First-principles data

DFT (r2SCAN) predicts that MgIrO4 (Pnc2) has a Bader volume averaged over Mg sites of 4.6 Å³, a Bader volume averaged over Ir sites of 10.6 Å³ and a Bader volume averaged over O sites of 12.2 Å³. DFT (r2SCAN) gives MgSc2Zr3 (Cmcm) a magnesium site moment of 0.04 Bohr magnetons. DFT (r2SCAN) gives FeTi (Pm-3m) a formation energy from the elements of -0.23 eV/atom. As measured, it has a formation enthalpy of -45 kJ/mol (298 K, solution calorimetry in liquid Al). DFT (r2SCAN) predicts that Li3PuSc2Se6 (C2/m) has a formation energy from the elements of -1.80 eV/atom. DFT (r2SCAN) gives Sm3Cu2CmO8 (P4mm) a formation energy from the elements of -2.86 eV/atom. r2SCAN+rVV10 gives Cl6GaNaSn2 (R3) an electron effective mass in the ab plane of 1.4 mₑ and an electron mass parallel to the c-axis of 1.8 mₑ. r2SCAN + spin-orbit coupling gives C10H14O4Pd (P21/c) an E_g (r2SCAN+SOC) of 2.52 eV. hybrid DFT (HSE06) predicts that BaSr2Sc2O6 (I4/mmm) has a calculated min. direct gap of 3.36 eV and a calculated band gap in the presence of spin-orbit coupling of 3.36 eV. r2SCAN+U predicts that F12PuRb2Zn3 (C2/m) has a number of 4p electrons per rubidium atom in filled states of 6.0, a DOS-weighted average of E − E_VBM over occupied Rb 4p states of -8.29 eV, a number of 3d electrons per zinc atom in filled states of 9.9, a DOS-weighted average of E − E_VBM over occupied Zn 3d states of -3.28 eV, a number of 6d electrons per plutonium atom in filled states of 1.1 and a DOS-weighted average of E − E_VBM over occupied Pu 6d states of -4.08 eV. r2SCAN+rVV10 gives IrLa4PSe2 (P2/m) an unscreened Drude plasma frequency ħω_p of 2.23 eV, a minimum unscreened plasma energy over polarizations of 1.84 eV, a first (lowest) plasmon energy of 11.70 eV, a solar absorptance α_s (opaque) of 67 %, a T_lum (film thickness 10 nm) of 50 % and a bandwidth of hyperbolic dispersion of 0.11 eV. r2SCAN+U gives MgNiO9P2Sn (Pnma) an absolute value of the spin moment μ_S at the Ni site (SOC included) of 1.73 Bohr magnetons and a net μ_spin (SOC) of 2.00 μB per formula unit. DFT (r2SCAN) gives NdTl3 (Pm-3m) a free-carrier plasma frequency of 5.84 eV, a Fermi velocity v_F (rms) of 8.79 ×10⁵ m/s and a product of resistivity and mean free path of 13.7 ×10⁻¹⁶ Ω m².